Ge3Si7 [#44]; DFT (r2SCAN); mean atomic volume: 21 Å³ per atom
Al3In5As8 [#160]; DFT (PBEsol) (remark: without LO-TO splitting); highest phonon wavenumber at q = 0 (without LO–TO splitting): 364 cm^-1
BiMgRbBr6 [#149]; DFT-LDA (remark: doubtful: it relaxed to a cell whose proportions differ from the given one's by over 8%); mean atomic volume: 34 Å³ per atom
KRb3I4 [#65]; hybrid DFT (HSE06); theoretical E_gap: 4.8 eV
Zn4STe3 [#156]; PET-MAD-S 1.6 (machine-learned potential); lowest optical phonon frequency at Γ (imaginary shown as negative): 37.79 cm^-1; mean phonon thermal conductivity κph at a temperature of 300 K: 7.867 W/(m·K); 300 K lattice thermal conductivity (LTC) transverse to the c axis: 8.006 W/(m·K); c-axis lattice thermal conductivity at 300 K: 7.587 W/(m·K); directionally averaged lattice thermal conductivity at 300 K without isotope scattering: 8.080 W/(m·K)
NbSrSbO6 [#8]; DFT (PBEsol); arithmetic mean of the Voigt and Reuss shear moduli: 43.19 GPa; VRH Young's modulus: 111.3 GPa; Poisson's ratio from the Hill-averaged bulk and shear moduli: 0.288; polycrystalline P-wave velocity: 5.399 km s⁻¹; polycrystalline transverse sound velocity: 2.945 km s⁻¹
Sc4HgAs4S [#160]; hybrid DFT (HSE06); theoretical E_gap: 2.2 eV
Ti2MoSi2 [C2/m]; PET-MAD-S 1.6 (machine-learned potential) (remark: doubtful: it relaxed to a cell whose proportions differ from the given one's by over 8%); compression modulus: 150 GPa
GaO [#44], -0.5% axial strain in the [010] direction; LAK; mean atomic volume: 16 Å³ per atom
TiTaNbRu3 [P4mm]; hybrid DFT (HSE06) (remark: doubtful: it includes the strain energy of another functional's geometry); E_form: -0.6 eV per atom
Al7P3As4 [#160]; GAM; me*: 0.38 mₑ
TiO2 [#59]; RPA@r²SCAN (remark: doubtful: it includes the strain energy of another functional's geometry); E_form: -3.1 eV per atom; vs measured: TiO2 (P42/mnm): formation enthalpy = -943.9 kJ/mol (298 K, CODATA review of thermochemical data)
W2GeSi [#225]; MACE-MPA-0 (machine-learned potential); arithmetic mean of the Voigt and Reuss shear moduli: 45.15 GPa; VRH Young's modulus: 127.6 GPa; C11: 300.5 GPa; C12: 216.2 GPa; C44: 47.28 GPa; Poisson's ratio from the Hill-averaged bulk and shear moduli: 0.413
Na2BaSiSe4 [I-42m]; SCAN; hole conductivity effective mass (directional harmonic mean): 1.028 mₑ
Ni4Pt4SrBa3 [#25]; vdW-DF2; theoretical E_gap: 0.0 eV
MgBa2As2 [#36]; PET-MAD-S 1.6 (machine-learned potential); mean atomic volume: 33 Å³ per atom